DFT results

NiFe (R-3m) / DFT-r2SCAN / electronic density of states near the Fermi level (within about 0.2 eV): 0.819 states/eV per atom / mean magnitude of the group velocity on the Fermi surface: 3.852 10⁵ m/s / spin polarization around the Fermi energy: -68.05 % / maximum atom-resolved spin moment: 2.772 Bohr magnetons [experiment: Fe0.5Ni0.5 (alloy, Fm-3m): ordered moment = 2.6 μB (for Fe, neutron diffraction and magnetometry)]
Ba2SnTiO6 (Amm2) / DFT (LDA) / electron band mass: 0.38 m₀
MoSSe, 2D slab, isotropic in-plane strain of -1% / rSCAN / valence band maximum below the vacuum level: 5.8 eV
La4BiSb3 (Pm-3m), -1.5% uniaxial deformation along [001] / SevenNet-0 (machine-learned potential) / atomic volume: 35 A^3/atom
Cd3ZnSe4 (P-43m), on the lattice of Cd3ZnS4 / DFT-PBE (remark: without LO-TO splitting) / top zone-centre optical mode: 240 cm^-1
rutile WO2 / DFT-PBE (remark: without LO-TO splitting) / top zone-centre optical mode: 700 cm^-1
rock salt BaO / DFT (LDA) / direction-averaged hole mass mh (harmonic mean): 1.048 m₀
Ag3In3Sb2 (Pmm2), under 4 GPa pressure / DFT-PBE / lattice parameter a: 4.417 Å / lattice constant b: 6.064 Å / lattice parameter c: 6.768 Å / crystal density: 8.349 g cm⁻³ / average nearest-neighbor distance: 2.923 Å / average Sb-site bond length (10 nearest neighbors): 3.201 Å
Pt2Cu3Al5 (P4/mmm), -0.75% equibiaxial strain in (001) / EAM (force field) (remark: doubtful: it relaxed to a cell whose proportions differ from the given one's by over 8%) / E_strained − E_unstrained: 0.536 meV atom⁻¹ / mean in-plane stress (negative in compression): -0.744 GPa
Co2Ni3Cu2 (Cm), +1.6% uniaxial deformation along [001] / PET-OMat-S (machine-learned potential) / E_strained − E_unstrained: 1.292 meV atom⁻¹ / uniaxial stress (+ tensile, − compressive): 2.374 GPa
wurtzite AlSb (P63mc) / DFT-PBEsol / polycrystalline shear modulus in the Voigt-Reuss-Hill approximation: 28.01 GPa / Young's modulus (Voigt–Reuss–Hill average): 71.61 GPa / C11: 95.20 GPa / C12: 37.44 GPa / C13: 27.33 GPa [experiment: AlSb (F-43m): shear modulus = 31.9 GPa, Young's modulus = 83 GPa (polycrystal, 298 K)]
potarite (PdHg), +3% equibiaxial strain in (001) / DFT-PBE / theoretical energy gap: 0.0 eV
Sr2HfSnO6 (Fm-3m), under 2 GPa pressure / DFT-r2SCAN / atomic volume: 13 A^3/atom
HfTa3N4 (P4/mmm), lattice fixed to that of HfZr3N4 / DFT-PBE / average nearest-neighbor distance: 2.259 Å / average Ta-site bond length (6 nearest neighbors): 2.290 Å
MgZnO2 (Pmmn), +3.6% uniaxial deformation along [001] / DFT-PBE / electron band mass: 0.25 m₀
LaLu2SbO6 (R32) / DFT-PBE / enthalpy of formation: -2.9 eV/atom
Ga2AlAs2Sb (I-4m2), +1% biaxial strain in the (001) plane / DFT-PBE (remark: without LO-TO splitting) / top zone-centre optical mode: 339 cm^-1
rock salt LaAs / DFT-PBEsol / atomic volume: 29 A^3/atom [experiment: volume = 28.72 Å³/atom (diffraction)]
rock salt CrN / DFT-PBEsol (remark: not the ground state; without LO-TO splitting) / top zone-centre optical mode: 281 cm^-1 [experiment: CrN (Fm-3m): highest zone-centre phonon = 403 cm⁻¹ (film, 300 K, far-infrared ellipsometry)]
SnPbGe2 (P-4m2), +0.75% uniaxial deformation along [100] / DFT-PBE / electronic density of states near the Fermi level (within about 0.2 eV): 0.134 states/eV per atom / E_strained − E_unstrained: 0.251 meV atom⁻¹ / uniaxial stress (+ tensile, − compressive): 0.427 GPa
InAlN2 (R3m) / DFT-PBEsol / crystal density: 5.468 g cm⁻³ / average nearest-neighbor distance: 1.951 Å / lattice parameter a: 3.301 Å / lattice parameter c: 16.39 Å / average Al-site bond length (4 nearest neighbors): 1.953 Å
ZnSiN2 (R3m) / DFT (LDA) / direction-averaged hole mass mh (harmonic mean): 0.685 m₀
InGaAl2Se6 (R3) / MACE-MPA-0+D3(BJ) (machine-learned potential) / enthalpy of formation: -0.6 eV/atom
beta-Zn2V2O7 (C2/m) / DFT-PBE / lattice parameter a: 7.081 Å / lattice constant b: 8.446 Å / lattice parameter c: 5.085 Å / crystal density: 3.987 g cm⁻³ / average nearest-neighbor distance: 1.768 Å / conventional unit-cell parameter β: 109.3 degrees